monoclinic Na2BeSiO4 [Pc] by HSE06@PBE => computed minimum direct energy gap 6.429 eV
monoclinic ordered AlP0.5As0.5 [Cm] by PBEsol+D3(BJ) => directionally averaged hole effective mass (harmonic mean) 0.282 m_e
BaCaTi2O6 [Pm], at 8 GPa by DFT-PBEsol => cell volume per atom 11.6 Å³ per atom
tiemannite (HgSe) by PBE+U => cell volume per atom 30.8 Å³ per atom; vs experiment: volume 28.07 Å³/atom (diffraction)
h-BN, +1% uniaxial strain parallel to [11-20] by DFT (LDA) (remark: doubtful) => directionally averaged hole effective mass (harmonic mean) 0.932 m_e
orthorhombic TiCoSi [Pnma] by DFT-PBEsol => unit cell dimension a 6.056 Å, b 3.675 Å, lattice constant c 6.812 Å, density ρ 5.910 g/cm³, average nearest-neighbor distance 2.369 Å; vs experiment: a = 6.1 Å (powder, Guinier X-ray diffraction, on the paper's own axes)
rhombohedral ordered Ba0.5Ca0.5F2 [R-3m], (0001) biaxial strain, ε = -1% by DFT-PBE => unit cell dimension a 4.169 Å, lattice constant c 41.04 Å, density ρ 4.088 g/cm³, average nearest-neighbor distance 2.448 Å, shortest bond length from F to its first coordination sphere 2.292 Å, largest F–ligand distance in the first coordination shell 3.198 Å
monoclinic ScAl2B5As8 [Cm] by PET-OMAD-S (machine-learned potential) => E_form 0.05 eV atom⁻¹
tetragonal Mg2GaVP4 [I-4], (100) biaxial strain, ε = -1% by PET-OMAD-S (machine-learned potential) => cell volume per atom 21.7 Å³ per atom
Mg2CaSn2S5 [I4/mmm] by DFT-PBE => unit cell dimension a 3.994 Å, lattice constant c 27.76 Å, density ρ 3.648 g/cm³, average nearest-neighbor distance 2.657 Å
rhombohedral GeSb2S4 [R-3m] by LAK => E_form -0.01 eV atom⁻¹
wurtzite AlN by DFT (LDA) => GH 123.7 GPa, Hill-averaged Young's modulus 309.1 GPa, C11 387.0 GPa, C12 138.9 GPa, C13 106.7 GPa; vs experiment: shear modulus 131 GPa, Young's modulus 300 GPa (wurtzite, ceramic), C11 410 GPa, C12 149 GPa, C13 99 GPa (wurtzite, 298 K)
PtNi5 [C2/m] by MACE-MPA-0 (machine-learned potential) => bulk modulus K 218 GPa
rhombohedral LaSc2BiO6 [R3] by r²SCAN+D3(BJ)-ATM => bulk modulus K 130 GPa
monoclinic ordered Zr0.5Hf0.5Si [P21/m], at the lattice parameters of ZrTiSi2 by DFT-r2SCAN => density of states within about 0.2 eV of the Fermi energy 0.214 states/eV per atom
monoclinic ordered Cd0.2Hg0.2Zn0.6Te [Cm] by PET-OMat-S (machine-learned potential) => GH 18.03 GPa, Hill-averaged Young's modulus 46.80 GPa, ν (Hill average) 0.297, speed of sound (longitudinal, polycrystalline) 3.251 km s⁻¹, shear sound speed (polycrystalline) 1.746 km s⁻¹, elastic-constant Debye temperature TD 182.4 K